DFT results

formula & symmetry & case & expt. & method & remark & result \\
\hline
InAsS$_{4}$ & #82 & - & - & HSE06 & - & calculated E$_{g}$^dir 3.31 eV; calculated SOC-corrected band gap 2.93 eV \\
VTlCl$_{6}$ & #15 & - & - & r2SCAN+rVV10 & - & average volume per atom 23.7 Å³/atom \\
GdCmCd$_{4}$ & #191 & - & - & r2SCAN & - & G-modulus 29 GPa; Young's modulus 74 GPa \\
VHgAg$_{3}$O$_{4}$ & #160 & - & - & r2SCAN & - & average volume per atom 18.3 Å³/atom \\
BiHg$_{2}$Sr$_{2}$Na$_{2}$K$_{2}$SbAs$_{2}$ & #6 & - & - & r2SCAN & - & average volume per atom 29.8 Å³/atom \\
IrRhPtNiO$_{6}$ & #146 & - & - & r2SCAN+U & - & ΔE$_{f}$ -0.87 eV/atom \\
ZnAg$_{2}$SiTe$_{4}$ & #121 & temperature: 600, bands: hse06, carriers: holes, doping: 19 & - & AMSET without the carriers' screening of phonons (r2SCAN's bands fitted to HSE06's, with spin-orbit coupling) & - & AMSET hole drift mobility at T = 600 K 55 cm²/Vs; AMSET hole mobility along the second-best axis at 600 K 59 cm²/Vs; polar optical phonon (POP) fraction of intrinsic hole scattering at 600 K 94 %; Fröhlich scattering rate for holes in the pristine material at 600 K 57.0 per ps; μ$_{h}$ (p = 10¹⁹ cm⁻³, 600 K, AMSET) 40 cm²/Vs; p-type conductivity at p = 10¹⁹ cm⁻³ and 600 K (AMSET) 64 S/cm \\
ScTiFeCo & F-43m & - & - & r2SCAN & - & K$_{0}$ 123 GPa \\
AuTlTe & #61 & (100)-oriented surface & - & r2SCAN & - & surface energy γ 0.09 J m-2 \\
RhCrFeO$_{4}$ & #74 & double counting: fixed, bands: pbesol, kelvin: 600, wavelength: 633 & - & PBEsol+DMFT at 600 K with no U on the anions and a fixed double counting & - & DMFT reflectance at 633 nm 28 %; DMFT-calculated linear absorption coefficient for 633 nm light 13.2 per μm; photon energy at which an insulator's DMFT absorption coefficient reaches 5 μm⁻¹ 1.4 eV; DMFT solar absorptance of an insulating film 200 nm thick 64 % \\
GeSb$_{3}$O$_{6}$ & #4 & - & - & r2SCAN+rVV10 & - & K$_{0}$ 36 GPa \\
MgAl2SiAs4 & Pmc21 & - & - & r2SCAN & - & mass density 3.64 g/cm3; ΔE vs. competing phases 9 meV atom⁻¹; cohesive energy 3.65 eV/atom \\
ThS & #194 & - & - & time-dependent r2SCAN & - & energy loss at the strongest EEL peak by time-dependent density functional theory 28.8 eV \\
PdAg$_{2}$O$_{3}$ & #185 & - & - & r2SCAN & - & average volume per atom 13.4 Å³/atom \\
BiLuO$_{3}$ & #161 & - & - & r2SCAN & - & K$_{0}$ 59 GPa \\
Al$_{4}$ZnP$_{4}$S & #156 & - & - & HSE06 & - & N$_{v}$*K* (electrons, HSE06) 8.2; m$_{e}$* (HSE06, lightest direction) 0.26 m0; minimum vertical separation between the two lowest conduction bands near the CBM (HSE06) 0.28 eV; assured Fermi surface complexity factor for electrons from HSE06 8.2; assured HSE06 electron DOS effective mass 1.58 m0; smallest HSE06 direct gap between the first and second conduction bands near the band edge (up to 5 eV) 0.28 eV \\
SnGa$_{5}$KP$_{6}$ & #160 & (11$\bar{2}$0)-oriented surface & - & r2SCAN & - & work function 4.50 eV \\
cubic perovskite CoSrO$_{3}$ & - & - & volume = 11.23 Å³/atom (diffraction) & r2SCAN & - & average volume per atom 11.0 Å³/atom \\
HgZnSnS4 & I-4 & (123) surface & - & r2SCAN+rVV10 & perhaps lowered by a distortion & surface energy γ 0.57 J m-2 \\
Li3BeC2 & Cm & - & - & vdW-DF-cx & - & average volume per atom 11.0 Å³/atom \\
Dy2MgTiO6 & Pm & - & - & r2SCAN & - & K$_{0}$ 153 GPa \\
Sn$_{4}$AsP$_{3}$ & #148 & temperature: 600, bands: hse06, carriers: holes, doping: 19 & - & r2SCAN's bands fitted to HSE06's (with spin-orbit coupling) & - & band gap used in the calculation (HSE06 with spin-orbit coupling) 0.69 eV \\
α-V$_{2}$C & - & spin-orbit: if heavy & - & phonons alone in r2SCAN, at 300 K & - & intrinsic (phonon-limited) resistivity ρ$_{e}$-ph at room temperature (r²SCAN plus SOC correction, if any) 49.83 μΩ cm; r2SCAN electron mean free path at room temperature, including any spin-orbit correction 4.4 nm \\
Ga$_{2}$MgSiN$_{4}$ & #121 & temperature: 300 & - & HSE06 & - & HSE06 κ$_{ph}$(300 K) along the crystallographic c axis from the Peierls–Boltzmann equation 82.01 W/mK \\
TaTiO$_{4}$ & #35 & - & - & PBEsol & - & K$_{0}$ 228 GPa \\
La3SnO6 & R-3 & - & - & HSE06, on the structure from r2SCAN, of the electrons alone, at long wavelengths & - & birefringence at the HSE06 level 0.038; n (HSE06) 2.006 \\
As$_{10}$S$_{12}$O$_{12}$ & #166 & (0001)-oriented surface & - & r2SCAN+rVV10 & - & surface energy γ 0.14 J m-2 \\
In$_{3}$AsSe$_{3}$ & #8 & - & - & r2SCAN+rVV10 & without LO-TO splitting & highest phonon wavenumber at q = 0 (without LO–TO splitting) 241 cm^-1 \\
Y2Cr2O7 & I41/a & - & - & r2SCAN+U & - & G-modulus 99 GPa; Young's modulus 257 GPa \\
Y$_{2}$SrO$_{4}$ & #62 & - & - & the Bethe-Salpeter equation (on r2SCAN's bands, from G0W0's gap) & - & calculated first bright exciton energy (based on the G0W0 gap) 6.04 eV \\
CdZnSb2 & Pca21 & temperature: 600, bands: hse06, carriers: holes, doping: 19 & - & strained cells' stresses (r2SCAN) & - & longitudinal modulus C$_{L}$ as entered in AMSET 80 GPa \\
In4AsP3 & P63mc & - & - & an optimally tuned hybrid (PBE-based) & - & tuned short-range Fock exchange fraction α 22.0 %; spatial spread of the Wannier orbital on which the hybrid functional is tuned 3.64 Å² \\